{"formula": "Ni₂CuGa", "sg": "P4/mmm", "case": "+6.75% shear strain between [110] and [001]", "xc": "HSEsol", "density of states within about 0.2 eV of the Fermi level [states/eV per atom]": 0.214, "energy relative to the unstrained cell [meV/atom]": 19.68, "shear stress [GPa]": 8.406}
{"formula": "Ba₃As₂Sb", "sg": "P6̄2m", "xc": "B1WC", "calculated band gap [eV]": 0.9}
{"formula": "MgZr₃N", "sg": "Pmmm", "xc": "hybrid DFT (HSE06)", "remark": "without LO-TO splitting", "highest zone-center phonon [cm⁻¹]": 588}
{"formula": "Cd₅S₂SeTe₂", "sg": "R3m", "xc": "hybrid DFT (HSE06)", "formation energy [eV per atom]": -0.7}
{"formula": "3C-SiC", "sg": "F4̄3m", "case": "+1.5% biaxial strain in the (111) plane", "xc": "LAK", "calculated band gap [eV]": 2.1, "observed": "unstrained SiC (3C, F-43m): band gap 2.36 eV (approximate)"}
{"formula": "Ga₄B₃Sb₇", "sg": "R3m", "xc": "DFT (PBEsol)", "remark": "without LO-TO splitting", "highest zone-center phonon [cm⁻¹]": 550}
{"formula": "Lu₄S₄TeSe", "sg": "C2/m", "xc": "HISS+SOC", "calculated band gap [eV]": 2.9}
{"formula": "LaInCu₂O₄", "sg": "P2/m", "xc": "DFT (PBEsol)", "remark": "doubtful: the cell and its end members may not have kept one structure", "energy of mixing from LaCuO2 and InCuO2 in the R-3m structure [meV/atom]": 65.97}
{"formula": "Mo₂Ru₃Ir₂Rh", "sg": "Amm2", "xc": "DFT (r2SCAN)", "density of states within about 0.2 eV of the Fermi level [states/eV per atom]": 0.495}
{"formula": "Cs2LiAlCl6", "sg": "Fm-3m", "xc": "DFT (r2SCAN)", "formation energy [eV per atom]": -2.1}
{"formula": "RbNS₃", "sg": "R3m", "xc": "PET-MAD-S 1.6 (machine-learned potential)", "volume [Å³ per atom]": 26}
{"formula": "HfMo3S5Te3", "sg": "P3m1", "xc": "DFT (r2SCAN)", "remark": "doubtful: it includes the strain energy of another functional's geometry", "formation energy [eV per atom]": -0.8}
{"formula": "Ni₃GaSi₂", "sg": "P6/mmm", "xc": "DFT (LDA)", "formation energy [eV per atom]": -0.5}
{"formula": "TiWCoCu", "sg": "Pmmm", "xc": "hybrid DFT (HSE06)", "volume [Å³ per atom]": 13}
{"formula": "Sr₃Ga₃Ge₂SbO₁₄", "sg": "P321", "case": "+3% biaxial strain in the (0001) plane", "xc": "evGW@r2SCAN", "calculated band gap [eV]": 6.0}
{"formula": "cubic perovskite BaSnO₃", "xc": "DFT (r2SCAN)", "volume [Å³ per atom]": 14, "observed": "volume 13.87 Å³/atom (diffraction)"}
{"formula": "TaMo4", "sg": "I4/mmm", "xc": "DFT (PBEsol)", "volume [Å³ per atom]": 16}
{"formula": "Mg₃ZnO₄", "sg": "Pmm2", "case": "+3% biaxial strain in the (001) plane", "xc": "DFT (PBEsol)", "lowest optical phonon at the zone centre (negative if imaginary) [cm⁻¹]": 110.1, "mean lattice thermal conductivity at 300 K [W/(m K)]": 17.74, "mean lattice thermal conductivity at 300 K with a single isotope of each element [W/(m K)]": 18.22}
{"formula": "ZrAgZn2", "sg": "F-43m", "xc": "hybrid DFT (HSE06)", "bulk modulus [GPa]": 107}
{"formula": "TlPF₆", "sg": "R3̄m", "xc": "QSGW", "calculated band gap [eV]": 10.6}
{"formula": "CsYS₂O₈", "sg": "P3̄m1", "xc": "EV93", "mean electronic relative permittivity": 2.354, "long-wavelength refractive index (mean over directions)": 1.534, "birefringence (extraordinary less ordinary index)": -0.022}
{"formula": "NaLuSb2O6", "sg": "R3", "xc": "r2SCAN+D3(BJ)-ATM", "electron effective mass [electron masses]": 0.48}
{"formula": "PdIn", "sg": "Pm3̄m", "xc": "PET-OMAD-S (machine-learned potential)", "shear modulus (Hill average) [GPa]": 35.70, "Young's modulus (Hill average) [GPa]": 97.89, "elastic constant C11 [GPa]": 149.7, "elastic constant C12 [GPa]": 114.8, "elastic constant C44 [GPa]": 57.46, "Poisson's ratio (Hill average)": 0.371}
{"formula": "Ta₂Mn₂IrRh₃", "sg": "Fmmm", "xc": "PET-OMat-S (machine-learned potential)", "transverse speed of sound in a polycrystal [km/s]": 2.837, "elastic Debye temperature [K]": 383.6}
{"formula": "Au₃VSe₄", "sg": "P4̄3m", "xc": "PET-MAD-S 1.6 (machine-learned potential)", "lowest optical phonon at the zone centre (negative if imaginary) [cm⁻¹]": 20.94}
{"formula": "Sr2CuGa3", "sg": "P-6m2", "xc": "MS-PBEl", "formation energy [eV per atom]": -0.4}
{"formula": "BaAu2Sn2", "sg": "P21/m", "xc": "DFT (PBEsol)", "lowest optical phonon at the zone centre (negative if imaginary) [cm⁻¹]": 29.42}
{"formula": "RbMgAuSe2", "sg": "P2/c", "xc": "DFT (r2SCAN)", "density [g/cm³]": 5.402, "mean distance to the nearest neighbour [Å]": 2.694, "lattice constant a [Å]": 7.881, "lattice constant b [Å]": 6.098, "lattice constant c [Å]": 6.530, "β of the conventional cell [°]": 114.5}
{"formula": "NbW₄Mo", "sg": "C2/m", "case": "+3% uniaxial strain along [010]", "xc": "WC", "volume [Å³ per atom]": 16}
{"formula": "Cd5STe4", "sg": "Imm2", "xc": "MS2", "remark": "doubtful: it includes the strain energy of another functional's geometry", "formation energy [eV per atom]": -0.4}
{"formula": "InSbO₃", "sg": "Pna2₁", "xc": "DFT (PBEsol)", "electron effective mass [electron masses]": 1.10}
{"formula": "Mg₅ZnO₆", "sg": "P6̄m2", "case": "+1% biaxial strain in the (11-20) plane", "xc": "DD-r2SCANH", "calculated smallest direct gap [eV]": 6.103}